Simulation summary

## Be4Se3S (P-43m), -3% biaxial strain in the (111) plane
PBE results
mean atomic volume: 15.8 Å3/atom

## ordered Sn₀.₁₂₅Ge₀.₁₂₅Si₀.₇₅ (P4̄2m), at 1.5 GPa
SevenNet-0 (machine-learned potential) results
mean atomic volume: 21.7 Å3/atom

## Ti2Fe4SnC (P4/mmm), at 10 GPa
LDA results
mean atomic volume: 10.7 Å3/atom

## rock-salt LaS
SevenNet-l3i5 (machine-learned potential) results
mean atomic volume: 25.4 Å3/atom
expt.: volume 25.08 Å³/atom (diffraction)

## fluorite-type Al₂Cu, -0.5% biaxial strain in the (111) plane
PBEsol results
mean atomic volume: 15.6 Å3/atom
expt.: unstrained Al2Cu (I4/mcm): volume 14.96 Å³/atom (diffraction)

## alpha-Ge₃N₄
LDA results
mean atomic volume: 12.2 Å3/atom

## HfSnO₄ (P4̄m2)
SevenNet-0 (machine-learned potential) results
mean atomic volume: 11.7 Å3/atom

## ordered Cd₀.₅Zn₀.₅Te (R3m)
PBEsol+U results
mean atomic volume: 31.0 Å3/atom

## ordered W₀.₅Mo₀.₅SSe (P3m1)
PBE+D3(BJ) results
mean atomic volume: 18.5 Å3/atom

## ordered Ga₀.₆Al₀.₄As₀.₂Sb₀.₈ (Cm), -1% biaxial strain in the (001) plane
MACE-MPA-0+D3(BJ) (machine-learned potential) results
mean atomic volume: 27.2 Å3/atom

## MgZn₂O₃ (P6₃mc), at 3 GPa
PW91 results
mean atomic volume: 11.9 Å3/atom

## InGaAlP₃ (Cm), +0.8% biaxial strain in the (100) plane
PBEsol results
mean atomic volume: 22.1 Å3/atom

## CoPt₂Ni (Cmmm)
PET-OMat-S (machine-learned potential) results
mean atomic volume: 13.4 Å3/atom

## CaS₃ (Pmm2), at 0.5 GPa
LAK results
remark: doubtful: the k-mesh, or the interpolation on it, may be too coarse
mean atomic volume: 21.9 Å3/atom

## LaVO₂S (P4/mmm), at 8 GPa
PET-OMat-S (machine-learned potential) results
mean atomic volume: 14.6 Å3/atom

## Ga₃P₂As (Cm), Cm order
GFN1-xTB (tight binding) results
mean atomic volume: 22.9 Å3/atom

## alpha-Si₃N₄ (P31c), +2.4% biaxial strain in the (0001) plane
SevenNet-0+D3(BJ) (machine-learned potential) results
mean atomic volume: 10.9 Å3/atom
expt.: unstrained Si3N4 (P31c): volume 10.49 Å³/atom (diffraction)

## face-centered cubic Ta
LDA results
mean atomic volume: 17.8 Å3/atom
expt.: Ta (P-421m): volume 18.41 Å³/atom (diffraction)

## Ta₃CN₂ (C2/m)
r²SCAN results
mean atomic volume: 10.9 Å3/atom

## Ti₃Ta₅C₄ (P3m1), -1.5% uniaxial strain along [0001]
PET-MAD-S 1.6 (machine-learned potential) results
mean atomic volume: 13.3 Å3/atom

## W7Mo (C2/m), +0.8% uniaxial strain along [010]
EAM (force field) results
mean atomic volume: 15.9 Å3/atom

## CdSnGe2O4 (Cm)
rev-vdW-DF2 results
mean atomic volume: 14.7 Å3/atom

## MgSnO3 (R32)
rigid-ion Morse (force field) results
mean atomic volume: 11.4 Å3/atom

## Hg2Zn2S3Se (P3m1)
Stillinger-Weber (force field) results
mean atomic volume: 23.3 Å3/atom

## alpha-Ta5Si3 (I4/mcm), -1% biaxial strain in the (110) plane
PBE results
mean atomic volume: 15.8 Å3/atom
expt.: unstrained Ta5Si3 (I4/mcm): volume 15.76 Å³/atom (diffraction)

## PbTiO₃ (Amm2)
PBEsol results
mean atomic volume: 12.3 Å3/atom
expt.: PbTiO3 (P4mm): volume 12.67 Å³/atom (158 K, diffraction)

## ordered Cd₀.₅Hg₀.₅Se (R3m)
LDA results
mean atomic volume: 27.8 Å3/atom

## SrIn₂SbP (P6₃mc), +1.5% uniaxial strain along [0001]
PET-MAD-S 1.6 (machine-learned potential) results
mean atomic volume: 30.4 Å3/atom

## InGeSbTe₄ (I4̄m2)
LDA results
mean atomic volume: 29.8 Å3/atom

## InGa₃Al₂P₆ (R3), +1% uniaxial strain along [1-100]
GFN1-xTB (tight binding) results
mean atomic volume: 22.6 Å3/atom

## InGaZnO4 (R3m), +0.8% biaxial strain in the (0001) plane
PBE results
mean atomic volume: 12.2 Å3/atom

## KInTe2 (I4/mcm)
r²SCAN results
mean atomic volume: 35.2 Å3/atom
expt.: volume 33.53 Å³/atom (diffraction)